DFT results

According to rev-vdW-DF2, Al3B5N8 (Imm2) has a cell volume per atom of 10.2 Å³ per atom.

According to PW91, AlNO4 (P3_221) (remark: doubtful: it includes the strain energy of another functional's geometry) has a formation energy of -0.96 eV/atom.

According to DFT (PBEsol), LaZn2 (Imma) has a DOS within ~0.2 eV of EF of 0.805 states/eV per atom.

Experimentally, MgZnO2 (alloy, P63mc) has a band gap of 4.5 eV (film). According to DFT (PBEsol), MgZnO2 (R-3m) (uniaxial [0001] strain of -2%) has a calculated band-gap energy of 2.28 eV.

In experiments on Zn0.75Mg0.25S (alloy, P63mc), the band gap is 3.95 eV (film, 300 K, optical transmission). At the MS2 level, MgZn3S4 (P3m1) ((0001) biaxial strain, ε∥ = +3%, ε⊥ = 0) shows a calculated band-gap energy of 2.59 eV.

At the TPSS level, InMnO3 (P6_3/mmc) (-0.8% biaxial strain parallel to (0001)) (remark: not the ground state) shows a net magnetic moment μ of 0.76 μ_B/atom.

According to DFT-LDA, MgSnO3 (R32) (uniaxial [11-20] strain of -1.2%) has a cell volume per atom of 11.0 Å³ per atom.

Experimentally, In (A6, I4/mmm) has a shear modulus of 3.68 GPa. Experimentally, In (I4/mmm) has a Young's modulus of 10.5 GPa (298 K). According to DFT (PBE), bcc In has a DOS within ~0.2 eV of EF of 0.489 states/eV per atom, a C11 of 34.24 GPa, a C12 of 34.18 GPa, a C44 of 9.02 GPa, a VRH shear modulus G of 2.96 GPa and a Hill-averaged Young's modulus of 8.60 GPa.

At the DFT (PBE) level, RbTlBi2O4 (C2) (uniaxial [100] strain of -2%) (remark: doubtful) shows a lattice parameter b of 10.30 Å and a cell length c of 5.883 Å.

According to DFT (PBE), TaMnRhAl (F-43m) has a formation energy of -0.56 eV/atom.

According to SCAN, TeP2 (P6_3/mmc) has a cell volume per atom of 25.4 Å³ per atom.

According to DFT (PBE), Li3P (P6/mmm) (remark: without LO-TO splitting) has an ω_max(Γ) of 541 cm⁻¹.

In the lab, Si (Fd-3m) at ambient pressure shows a volume of 20.02 Å³/atom (298 K, diffraction). According to DFT (PBE), open-framework Si (Si24) (under 2 GPa pressure) has a cell volume per atom of 21.5 Å³ per atom.

At the DFT (PBE) level, Nb4NiSi3 (I4/mcm) shows a cell volume per atom of 15.2 Å³ per atom.

According to WC, Mn2Sb (P4/nmm) (spins antiparallel between neighbouring (110) planes) has a calculated band-gap energy of 0.00 eV.

According to SevenNet-0+D3(BJ) (machine-learned potential), Sn3SSe5 (P3m1) has a formation energy of -0.43 eV/atom.

According to PBE+U, PtFeSn2O6 (Cmmm) has a lattice constant a of 7.540 Å, a lattice parameter b of 10.30 Å and a cell length c of 3.265 Å.

According to DFT (PBE), KFe2PBr (I4mm) (at 2 GPa) has a DOS within ~0.2 eV of EF of 0.572 states/eV per atom, a spin polarisation near the Fermi level of -42.45 % and a largest atomic spin magnetic moment of 2.465 Bohr magnetons.

At the vdW-DF level, LiNbCl6 (R-3) (uniaxial [0001] strain of -0.8%) shows a strain energy Es of 0.159 meV/atom and a uniaxial normal stress (compression negative) of -0.265 GPa.

At the DFT (PBEsol) level, alpha-Nb2C (Pnma) (uniaxial [010] strain of -1.6%) shows a DOS within ~0.4 eV of EF of 0.417 states/eV per atom, a strain energy Es of 4.488 meV/atom and a uniaxial normal stress (compression negative) of -6.463 GPa.

At the MACE-MPA-0+D3(BJ) (machine-learned potential) level, In4Ga2P3Sb3 (Cm) shows a cell volume per atom of 27.8 Å³ per atom.

According to LAK, Hf2TiS6 (C2/m) (-1% biaxial strain parallel to (001)) has a hole effective mass (harmonic mean over directions) of 0.689 m_e.

According to PET-OMat-S (machine-learned potential), Na9Si4 (Cmcm) has a formation energy of 0.07 eV/atom.

According to DFT (PBE), MgZn2S3 (P3m1) (under 2 GPa pressure) has a cell volume per atom of 20.6 Å³ per atom.